Calculated properties

| Compound | Space group | System | Functional | Result | measured |
|---|---|---|---|---|---|
| Co$_{3}$Ni$_{2}$ | R-3m, no. 166 | - | MACE-MPA-0 (machine-learned potential) | atomic volume 11 Å3/atom | - |
| InGaO$_{3}$ | P6$_{1}$, no. 169 | - | DFT (PBEsol) | atomic volume 16 Å3/atom | InGaO3 (P63/mmc): volume = 11.42 Å³/atom (diffraction) |
| Bi$_{8}$Te$_{3}$ | R-3m, no. 166 | (0001) biaxial strain, ε = -1% | DFT (PBEsol) | energy difference ΔE with respect to the unstrained lattice 1.462 meV per atom; mean in-plane stress σ$_{∥}$ (positive = tensile) -0.682 GPa | - |
| Fe$_{3}$Ir$_{2}$PdNi$_{6}$ | Pmm2, no. 25 | (001) biaxial strain, ε = +1.2% | SevenNet-l3i5 (machine-learned potential) | atomic volume 12 Å3/atom | - |
| ordered Hf$_{0.5}$Zr$_{0.5}$ | P-6m2, no. 187 | (0001) biaxial strain, ε = +2% | SevenNet-l3i5 (machine-learned potential) | wavenumber of the lowest-lying optical phonon at the Brillouin zone centre (negative if imaginary) 72.31 cm-1 | - |
| FeNbGe2 | Pmmn | spins 90° spiral | rev-vdW-DF2 | maximum site-projected spin moment 2.159 μB; energy referenced to the calculation started from parallel spins 103.6 meV per Fe atom | - |
| VO$_{2}$(R) | - | ↑↑↓↓ | HSE06 hybrid DFT | magnetic moment per atom 0.0 μB per atom | - |
| MgHg3S4 | R3m | +2.4% biaxial strain in the (0001) plane | M06-SX | computed smallest valence-to-conduction band gap at the same k-point 1.028 eV | - |